Calculated properties

## Sr2RuNbO6 (space group I4/m), -1.5% isotropic strain within the (001) plane
LDA results
total magnetic moment per atom: 0.08 μ_B/atom

## CrFeBP (space group Pmn21)
r2SCAN results
total magnetic moment per atom: 0.66 μ_B/atom

## CrNiSe2 (space group P-3m1), at p = 2.5 GPa
r2SCAN results
total magnetic moment per atom: 0.50 μ_B/atom

## MnAs (space group Pnma)
PBEsol results
total magnetic moment per atom: 0.80 μ_B/atom
experiment: MnAs (NiAs type, P63/mmc): saturation moment per atom = 1.7 μB

## CoNiCu2 (space group P3m1), -3% biaxial strain parallel to (0001), zero out-of-plane strain
LDA results
total magnetic moment per atom: 0.53 μ_B/atom

## MoMn (space group Cmmm)
PBEsol results
total magnetic moment per atom: 0.66 μ_B/atom

## La2MnSb4 (space group P-4m2)
PBEsol results
total magnetic moment per atom: 0.00 μ_B/atom

## CrTiZrN3 (space group P3m1)
PBE results
total magnetic moment per atom: 0.36 μ_B/atom

## MnSnTa2O8 (space group C2/m), +2.4% isotropic strain within the (100) plane
r2SCAN results
total magnetic moment per atom: 0.42 μ_B/atom

## PdCo (space group P-3m1), -3% isotropic strain within the (0001) plane
PBE results
remark: not the ground state
total magnetic moment per atom: 0.00 μ_B/atom
experiment: unstrained PdCo (Fm-3m): saturation moment per atom = 1.16 μB (extrapolated to 0 K and infinite field, magnetic induction)

## TaWRu2Co2 (space group Imm2)
r2SCAN results
total magnetic moment per atom: 0.62 μ_B/atom

## NiFe (space group Fmmm), +1% uniaxial deformation along [100]
PBEsol results
total magnetic moment per atom: 1.57 μ_B/atom
experiment: unstrained Fe0.5Ni0.5 (alloy, Fm-3m): saturation moment per atom = 1.56 μB (single crystal, 300 K, disordered, volume magnetization)

## Sr2CaFeO4 (space group Pmmm)
PBEsol results
total magnetic moment per atom: 0.42 μ_B/atom

## Mn5Sn3 (space group P63/mcm)
AM05 results
total magnetic moment per atom: 1.89 μ_B/atom
experiment: Mn5Sn3 (hexagonal NiIn type, P63/mmc): saturation moment per atom = 0.769 μB

## MgCr7O12 (space group Im-3)
PBE+U results
total magnetic moment per atom: 1.00 μ_B/atom

## VPtSe4 (space group P2/m)
WC results
total magnetic moment per atom: 0.21 μ_B/atom

## Be12Cr (space group I4/mmm)
PBE results
total magnetic moment per atom: 0.12 μ_B/atom
experiment: saturation moment per atom = 0.023 μB (Mn12Th type)

## Mn6SnGeC2 (space group P4/mmm)
revPBE results
total magnetic moment per atom: 0.73 μ_B/atom
experiment: MnSn0.166667Ge0.166667C0.333333 (alloy, Pm-3m): saturation moment per atom = 0.144 μB (1.8 K, isothermal magnetization M(H))

## Fe2TiO4 (space group Fd-3m)
WC results
total magnetic moment per atom: 1.14 μ_B/atom
experiment: saturation moment per atom = 0.029 μB (ulvöspinel, in a saturating field, approximate; weak net moment of a nominal antiferromagnet)

## HfMoTiO6 (space group P3m1)
WC results
total magnetic moment per atom: 0.22 μ_B/atom

## CuMnO2 (space group P4/mmm)
PW91 results
total magnetic moment per atom: 0.00 μ_B/atom

## ZrRuN2 (space group P4/mmm), on the lattice of ZrCrN2
HSE06 results
total magnetic moment per atom: 0.07 μ_B/atom

## MnCoPdNi (space group Pmm2), -2% biaxial strain in the (001) plane
LDA results
total magnetic moment per atom: 1.12 μ_B/atom

## CrPS4 (space group C2/m), FM ordering
optB88-vdW results
total magnetic moment per atom: 0.50 μ_B/atom

## full-Heusler FeCo2Ge
vdW-DF-cx results
total magnetic moment per atom: 1.33 μ_B/atom
experiment: net moment = 1.44 μB/atom

## Fe4STe3 (space group I4mm)
r²SCAN+rVV10 results
total magnetic moment per atom: 1.20 μ_B/atom

## MnNiAgCd (space group P4mm)
PBE results
total magnetic moment per atom: 1.00 μ_B/atom

## cubic SrRuO3 (space group Pm-3m)
PBE results
total magnetic moment per atom: 0.36 μ_B/atom
experiment: SrRuO3 (orthorhombic): saturation moment per atom = 0.28 μB (low temperature)

## CaCu5-type LaCo5, -1% isotropic strain within the (0001) plane
PBEsol results
total magnetic moment per atom: 1.15 μ_B/atom
experiment: unstrained LaCo5 (P6/mmm): saturation moment per atom = 1.21 μB

## LaYTi2O6 (space group Pm), cell parameters taken from LaYSc2O6
SCAN results
total magnetic moment per atom: 0.20 μ_B/atom

## HfW2VSi4 (space group Pm)
LDA results
total magnetic moment per atom: 0.06 μ_B/atom

## Na2LiFeF6 (space group P-3m1)
PBE+U results
total magnetic moment per atom: 0.50 μ_B/atom